Compound & Symmetry & Case & experimental value & Theory & Remark & ε(0) \\
\hline
Na2GeMoN4 & I-4 & -0.8% uniaxial strain along [001] & - & PBEsol & - & 13 \\
Ag$_4$OSe & P4mm, No. 99 & - & - & r2SCAN+D3(BJ) & doubtful: it relaxed to a cell whose proportions differ from the given one's by over 8% & 11 \\
AgCl$_6$InRb$_2$ double perovskite & Fm$\bar{3}$m, no. 225 & - & - & r2SCAN+D3(BJ) & - & 11 \\
B$_8$P$_3$As$_4$Sb & Pm, No. 6 & - & - & r2SCAN & doubtful & 10 \\
germanium oxide & I$\bar{4}$m2, No. 119 & - & GeO2 (P42/mnm): static permittivity 14.5 (single crystal, in the basal plane, infrared reflectance) & r2SCAN & - & 5 \\
KVOBr$_3$Cl & P1, No. 1 & biaxially strained by +1.5% in the (001) plane, cell otherwise fixed & - & PBEsol & doubtful & 9 \\
SrLaLiSSe$_2$ & Cmcm, No. 63 & - & - & PBEsol & - & 15 \\
indium orthotantalate & F$\bar{4}$3m, No. 216 & - & - & r2SCAN & - & 4 \\
Sr2OI2 & Ibam & +2% biaxial strain in the (100) plane, other dimensions held & - & r2SCAN & - & 12 \\
RaMgPH & P3m1, No. 156 & (0001) in-plane biaxial strain of -0.5% & - & r2SCAN+D3(BJ) & - & 14 \\
Mg$_2$Be$_3$S$_2$Se$_3$ & R3m, No. 160 & - & - & r2SCAN & - & 8 \\
Li$_2$CdSnS$_4$ & I$\bar{4}$2m, No. 121 & (001) in-plane biaxial strain of -3% & - & PBEsol & - & 8 \\
AgAl$_3$As$_2$Te$_2$ & P$\bar{4}$m2, No. 115 & - & - & r2SCAN & - & 10 \\
silicon(IV) oxide & Ibam, No. 72 & (010) in-plane biaxial strain of -3.6% & unstrained SiO2 (amorphous, quartz glass): static permittivity 3.8 & PBEsol & - & 5 \\
Sr3CaO4 & Pm-3m & - & - & r2SCAN+D4 & - & 36 \\
Mg$_2$Cd$_2$SeS$_3$ & Pmm2, No. 25 & - & - & PBEsol & doubtful & 24 \\
CsK$_2$RbAu$_2$P$_2$ & Pm, No. 6 & - & - & PBEsol & doubtful & 14 \\
BaAg$_2$HfSe$_3$S & P1, No. 1 & - & - & PBEsol & - & 14 \\
SbPO$_5$ & P4/nmm, No. 129 & - & - & r2SCAN & - & 9 \\
FrScS2 & P63/mmc & - & - & r2SCAN & - & 15 \\
aluminium tetraoxycarbide & Cmc2$_1$, No. 36 & uniaxial ε_[010] = +2%, ε$_⊥$ = 0 & - & r2SCAN+D3(BJ)-ATM & - & 6 \\
NaCl-type magnesium telluride & - & under 2 GPa pressure & MgTe (β, wurtzite, P63mc) at ambient pressure: static permittivity 6.1 & PBEsol & - & 20 \\
CdAl$_2$SeTe$_3$ & P1, No. 1 & +3% strain applied along the [010] axis & - & r2SCAN & - & 9 \\
K$_2$Li$_2$SnTe$_4$ & Fmm2, No. 42 & (001) in-plane biaxial strain of +3.6% & - & r2SCAN & - & 11 \\
CsK$_2$InCl$_6$ & R3, No. 146 & (0001) in-plane biaxial strain of -1% & - & r2SCAN & - & 5 \\
Mg2TeS & Cm & - & - & PBEsol & - & 8 \\
CsKRb$_2$Li$_4$Te$_4$ & I4mm, No. 107 & (001) in-plane biaxial strain of +1.5% & - & PBEsol & - & 9 \\
Zn$_2$AsN$_3$ & Cmc2$_1$, No. 36 & - & - & r2SCAN & - & 11 \\
RbBrF2 & P63/mmc & - & - & r2SCAN & - & 5 \\
In$_4$Al$_3$P$_6$Bi & Cm, No. 8 & - & - & r2SCAN & doubtful & 13 \\
YInS$_2$ & R$\bar{3}$m, No. 166 & - & - & PBEsol & - & 33 \\
barium zirconium oxide & I4/mcm, No. 140 & - & BaZrO3 (cubic perovskite, Pm-3m): static permittivity 43 & r2SCAN & - & 53 \\